formula  space group  system  method  remark  longitudinal acoustic velocity (polycrystalline average) [km/s]  speed of sound (shear waves, polycrystal) [km/s]  elastic Debye temperature θ$_D$ [K]  observed
zinc-blende AlP  F-43m  -  WC  -  7.947  4.413  534.8  Debye temperature = 687 K (300 K)
inverse Heusler Mn2CoSi  F-43m  -  PET-OMat-S (machine-learned potential)  -  7.051  3.960  587.3  -
cubic perovskite MgCsF$_3$  -  -  PET-MAD-S 1.6 (machine-learned potential)  -  5.204  2.977  401.7  -
RbF  Fm$\bar{3}$m  -  MACE-MPA-0+D3(BJ) (machine-learned potential)  -  3.370  1.869  219.9  longitudinal speed of sound = 3.416 km/s (rock salt, 295 K, Hill average of single-crystal constants, ultrasonic pulse), transverse speed of sound = 1.82 km/s (rock salt, polycrystal), Debye temperature = 212 K (NaCl structure, 298 K, from elastic constants, from room-temperature elastic constants)
rock-salt SnSb  -  -  PET-OMat-S (machine-learned potential)  -  3.480  1.931  207.2  SnSb (rhombohedral, incommensurately modulated superlattice, R-3m): Debye temperature = 208 K (calorimetric, specific heat)
spinel Ga$_2$ZnO$_4$  -  -  SevenNet-0 (machine-learned potential)  -  6.506  3.282  495.5  -
cubic SnCsI$_3$  Pm$\bar{3}$m  -  LDA  -  2.793  1.409  133.6  -
HfN  Fm-3m  on the lattice of TiN  CHGNet 0.3.0 (machine-learned potential)  -  7.170  2.704  430.0  unstrained HfN (B1, Fm-3m): Debye temperature = 421 K (calorimetric, computed per mole of metal atoms, not per mole of all atoms, low-temperature specific heat)
Mg2Pb  Fm-3m  on the lattice of Mg2Sn  PET-OMat-S (machine-learned potential)  -  3.741  2.020  225.9  unstrained Mg2Pb (Fm-3m): Debye temperature = 274 K
TaO  Pm$\bar{3}$m  -  MACE-MPA-0 (machine-learned potential)  -  5.263  2.706  385.8  -
AuCu3-type Sn$_3$Y  -  -  PET-OMat-S (machine-learned potential)  -  3.306  1.493  168.4  Debye temperature = 210 K (calorimetric)
rock-salt ScN  Fm-3m  -  LDA  -  9.976  6.171  914.6  Debye temperature = 721 K
AlMoNbTi  F$\bar{4}$3m  -  PET-OMat-S (machine-learned potential)  -  5.666  2.433  321.3  -
pyrite-type GeO$_2$  -  -  PET-OMAD-S (machine-learned potential)  -  8.322  4.763  765.8  GeO2 (amorphous): transverse speed of sound = 2.21 km/s (290 K); GeO2 (rutile, P42/mnm): longitudinal speed of sound = 8.56 km/s (293 K, Hill average of single-crystal elastic constants, ultrasonic pulse); GeO2 (tetragonal, P42/mnm): Debye temperature = 870 K
Al$_2$In$_2$As$_2$SbP  P1  P1 order with 67% unlike pairs  MACE-MPA-0 (machine-learned potential)  -  4.606  2.422  269.0  -
naquite (FeSi)  -  -  PET-OMat-S (machine-learned potential)  -  7.964  4.667  692.9  Debye temperature = 515 K (calorimetric)
NiAs$_2$  Pa$\bar{3}$  on the lattice of PtAs2  SevenNet-0 (machine-learned potential)  -  3.892  1.935  244.3  -
GaCd$_3$N  Pm$\bar{3}$m  -  PET-OMAD-S (machine-learned potential)  -  3.537  1.415  179.8  -
CuAu-ordered Ga2AsSb  P-4m2  -  GGA-PBEsol  doubtful: the k-mesh, or the interpolation on it, may be too coarse  4.301  2.425  272.6  -
FeIrMn2  Fm-3m  -  SevenNet-0 (machine-learned potential)  -  4.695  1.925  276.1  -
cubic ZrO$_2$  Fm$\bar{3}$m  -  GGA-PBE  -  7.817  4.105  611.4  ZrO2 (phase not stated): longitudinal speed of sound = 7020 m/s, or 7.02 km/s (ceramic, sample density 5.70 g/cm3), transverse speed of sound = 3660 m/s (ceramic, sample density 5.70 g/cm3)
rock-salt CdTe  -  -  MACE-MPA-0 (machine-learned potential)  -  3.180  1.662  180.2  CdTe (zincblende, F-43m): longitudinal speed of sound = 3.4 km/s (300 K), transverse speed of sound = 1.7 km/s (300 K), Debye temperature = 160 K (calorimetric, low-temperature limit)
Al2Au  Fm-3m  on the lattice of Al2Cu  PET-OMat-S (machine-learned potential)  -  4.785  1.205  162.4  unstrained Al2Au (Fm-3m): Debye temperature = 192 K (from 197Au recoil-free fraction, Mössbauer recoil-free fraction)
ScSi$_3$  Pm$\bar{3}$m  on the lattice of ScGa3  optB86b-vdW  -  5.717  3.023  391.1  -
Sr$_6$N$_2$BiSb  Fm$\bar{3}$m  -  PET-OMAD-S (machine-learned potential)  -  4.514  2.850  310.0  -
CdS  R$\bar{3}$m  on the lattice of MnS  MACE-MPA-0 (machine-learned potential)  -  5.906  2.582  339.2  unstrained CdS (P63mc): transverse speed of sound = 1.8 km/s (300 K); unstrained CdS (wurtzite, P63mc): longitudinal speed of sound = 4.24 km/s, Debye temperature = 215 K (calorimetric, low-temperature limit)
ordered SnSe$_{0.75}$S$_{0.25}$  Pm$\bar{3}$m  -  GGA-PBE  -  3.966  2.245  247.5  -
L12 Rh$_3$Ta  Pm$\bar{3}$m  -  MACE-MPA-0 (machine-learned potential)  -  5.951  3.323  448.0  -
rock-salt TiN  Fm-3m  -  GFN1-xTB (tight binding)  -  8.187  4.299  684.0  longitudinal speed of sound = 9.4 km/s (Brillouin scattering), transverse speed of sound = 5.72 km/s (Brillouin scattering), Debye temperature = 650 K
TaMo  Pm-3m  -  EAM (force field)  -  4.923  2.511  327.6  -
L12 Sn$_3$La  Pm$\bar{3}$m  -  PBE+D3  -  3.580  1.940  212.8  Debye temperature = 205 K (calorimetric, experimental value quoted from Bucher et al.)
PbCa$_3$S  Pm$\bar{3}$m  at 1 GPa  PET-OMAD-S (machine-learned potential)  -  4.348  2.647  284.5  -